First-principles data

1. rhombohedral Hg4RbP3 (space group R-3m): HSE06 hybrid DFT calculated bandgap energy 0.00 eV
2. rhombohedral AlScYLaO6 (space group R3): GW (G0W0@PBE) calculated bandgap energy 6.27 eV
3. monoclinic Cu6Ba3SiGe2 (space group C2/c): HSEsol calculated bandgap energy 0.00 eV
4. hexagonal InZnCe (space group P6_3/mmc), biaxially strained by +1.5% in the (11-20) plane: HSE06 hybrid DFT calculated bandgap energy 0.00 eV
5. orthorhombic ordered LuSc3Sb0.5As3.5 (space group Imm2), -2% uniaxial strain parallel to [010]: GGA-PBEsol calculated bandgap energy 0.00 eV
6. CoNi2Cu5 (space group C2/m): AM05 calculated bandgap energy 0.00 eV
7. cubic aluminum monotelluride (space group Fm-3m): r2SCAN meta-GGA calculated bandgap energy 0.00 eV
8. trigonal HgGeTeO6 (space group P312): MN15 calculated bandgap energy 4.31 eV
9. rhombohedral PbBaI (space group R-3m): DFT-LDA calculated bandgap energy 0.00 eV
10. hexagonal AlNiMg2 (space group P6_3/mmc), -0.75% uniaxial strain parallel to [1-100]: AM05 calculated bandgap energy 0.00 eV
11. cubic Ir2TaMg (space group Fm-3m): DFT-LDA calculated bandgap energy 0.00 eV
12. anatase TiO2 (space group I41/amd), -1.5% uniaxial strain along [100]: revM06 calculated bandgap energy 5.89 eV; vs measured: unstrained TiO2 (anatase, I41/amd): band gap = 3.2 eV
13. Zn2GeSnAs4 (space group I-42m): Hartree-Fock (remark: doubtful) calculated bandgap energy 5.77 eV
14. C14H12O8S4 (space group P-1), +2% biaxial strain in the (001) plane: HSE06+D3 calculated bandgap energy 1.83 eV
15. monoclinic PbSn3O8 (space group Pm), biaxially strained by -2% in the (001) plane: HSE06 hybrid DFT calculated bandgap energy 1.89 eV
16. ZrIrCo4 (space group F-43m), +1.5% uniaxial strain along [001], other dimensions held: HISS calculated bandgap energy 0.00 eV
17. Y4Hf3Ti3O18 (space group Cm): vdW-DF3-opt1 calculated bandgap energy 2.58 eV
18. tetragonal ordered BaZr0.5Ti0.5O3 (space group P4/mmm): DD-r²SCANH calculated bandgap energy 3.67 eV; vs measured: BaZr0.5Ti0.5O3 (alloy, Pm-3m): band gap = 3.3 eV (diffuse reflectance)
19. Cs2SrTe2O8 (space group R-3m), on the lattice of Cs2SrSe2O8: r2SCAN meta-GGA calculated bandgap energy 3.52 eV
20. Ir3Ni (space group P4/mmm): AM05 calculated bandgap energy 0.00 eV
21. La2YIn3S6 (space group C2/m): DFT-LDA calculated bandgap energy 1.29 eV
22. trigonal ordered SnSSe0.75Te0.25 (space group P3m1): r²SCAN+D3(BJ) calculated bandgap energy 0.00 eV
23. Ba2AgSbO6 (space group I4/m): BLYP+D3(BJ) calculated bandgap energy 0.88 eV
24. orthorhombic copper zinc germanium sulfide (space group Ama2): HSE06 hybrid DFT calculated bandgap energy 1.58 eV; vs measured: Cu2ZnGeS4 (orthorhombic, Pmn21): band gap = 2.1 eV
25. MnPtCu2 (space group I4/mmm), spins parallel: AM05 calculated bandgap energy 0.00 eV
26. monoclinic Nb2FeS6 (space group Cm), -1.6% uniaxial strain parallel to [010]: DSH calculated bandgap energy 1.68 eV
27. MnSnSe4 (space group P2/m), spins parallel: HSE06 hybrid DFT calculated bandgap energy 0.00 eV
28. monoclinic Al2Na2As3 (space group P2_1/c), biaxially strained by -2.4% in the (010) plane: PBEsol+D3(BJ) calculated bandgap energy 1.20 eV
29. hexagonal germanium carbide (space group P6_3/mmc), -2.4% uniaxial strain parallel to [0001]: evGW0@r²SCAN calculated bandgap energy 0.68 eV
30. hexagonal Bi2VZr3Ta3 (space group P-62m): HSE12 calculated bandgap energy 0.00 eV
31. monoclinic barium dititanate (space group C2/m), [100], [010] shear strain component = +2.25%: r2SCAN meta-GGA (remark: doubtful: the cells may differ in a second way, such as a distortion that only some of them made, so their differences needn't come from the stated change) calculated bandgap energy 2.45 eV; vs measured: unstrained BaTi2O5 (C2): band gap = 3.4 eV (single crystal, optical absorption edge)
32. tetragonal Sn4Co (space group P4/nbm), under biaxial strain of +1% in the (001) plane, other dimensions fixed: HISS calculated bandgap energy 0.00 eV